First-principles data

- LiZrIrSn (space group F-43m): AM05 ΔEf -0.8 eV atom⁻¹
- ferroelectric LiTaO3, +3% [0001] uniaxial strain: PET-OMat-S (machine-learned potential) average volume per atom 11 A^3/atom; vs lab value: unstrained LiTaO3 (R3c): volume 10.56 Å³/atom (diffraction)
- Sn2Si3 (space group Imm2), at 3 GPa: r2SCAN lowest Γ-point phonon frequency excluding acoustic modes (imaginary reported as negative) 39.20 1/cm
- Ta2Cu (space group P21/m): r2SCAN mean Ta-site bond distance (CN = 14) 2.958 Å
- chalcopyrite AgAlSe2 (space group I-42d), ε = +2% along [100], all other strain components zero: r2SCAN εs 9
- SrCaS2 (space group R-3m): r2SCAN c13 35.72 GPa, c33 98.91 GPa, c44 45.64 GPa, ν_VRH 0.223, polycrystalline longitudinal sound velocity 5.860 km/s, polycrystalline transverse sound velocity 3.498 km/s
- In2SnGeAs2 (space group P1): AM05 (remark: doubtful: it includes the strain energy of another functional's geometry) ΔEf 0.1 eV atom⁻¹
- 2H-TaS2, +1.5% [11-20] uniaxial strain: r²SCAN+D3(BJ) (remark: without LO-TO splitting) highest-frequency Γ mode without LO–TO splitting 406 1/cm; vs lab value: unstrained TaS2 (2H, P63/mmc): highest zone-centre phonon 404 cm⁻¹ (single crystal, 300 K, Raman spectroscopy)
- LaYIn2Sc4Te4 (space group I4mm): LDA N(E) within ~0.4 eV of EF 0.875 states/eV per atom
- PbAg2Se2 (space group P-3m1): PET-OMAD-S (machine-learned potential) c44 23.79 GPa, ν_VRH 0.368, polycrystalline longitudinal sound velocity 3.143 km/s, polycrystalline transverse sound velocity 1.435 km/s, Debye temperature from elastic constants 167.9 K
- Cu3Ni (space group P63/mmc), same cell size and shape as Cu3Al: PBEsol N(E) within ~0.2 eV of EF 0.530 states/eV per atom
- SrTa2O6 (space group Pbam): r²SCAN+rVV10 (remark: doubtful: it includes the strain energy of another functional's geometry) ΔEf -3.3 eV atom⁻¹
- α-GaN, (11-20) in-plane biaxial strain of +2%: LDA elastic strain energy 11.20 meV per atom, half-trace of the in-plane stress tensor (compression negative) 7.856 GPa
- MgGa2GeN4 (space group I-42m): OFR2 average volume per atom 12 A^3/atom
- GaAl5N4P2 (space group P3m1), P = 1.5 GPa: r2SCAN lattice parameter along the a axis 3.327 Å, lattice constant c 16.46 Å, density 3.394 g cm⁻³, mean distance to the closest neighbouring atom 1.972 Å, shortest Ga–X distance (X in the first shell) 1.973 Å, largest Ga–ligand distance in the first coordination shell 2.197 Å
- K2LiSb (space group R3m): optB88-vdW calculated bandgap 0.8 eV
- YCo2Ge2 (space group I4/mmm), (001) in-plane biaxial strain of -1.5%: LDA average volume per atom 15 A^3/atom
- Be2Al2Si2P3N3 (space group P1): PBEsol conduction-band effective mass 0.44 m₀
- RbKTl2Br4 (space group P2/m): HSE06 calculated bandgap 4.1 eV
- GeS2 (space group I-42d), +3% (001) biaxial strain, out-of-plane dimension fixed: PBEsol (remark: without LO-TO splitting) highest-frequency Γ mode without LO–TO splitting 394 1/cm
- Ca2AlNbO6 (space group Fm-3m): MACE-MPA-0 (machine-learned potential) ΔEf -3.1 eV atom⁻¹
- kesterite Cu2ZnSnSe4 (space group I-4), -3% uniaxial strain along [001]: r²SCAN+D3(BJ) elastic strain energy 2.822 meV per atom, uniaxial stress (+ tensile, − compressive) -1.278 GPa
- Co3NiRu4 (space group Im-3m): HSEsol (remark: doubtful) average volume per atom 13 A^3/atom
- HfSnPt2Se8 (space group P2/m): rVV10 average volume per atom 24 A^3/atom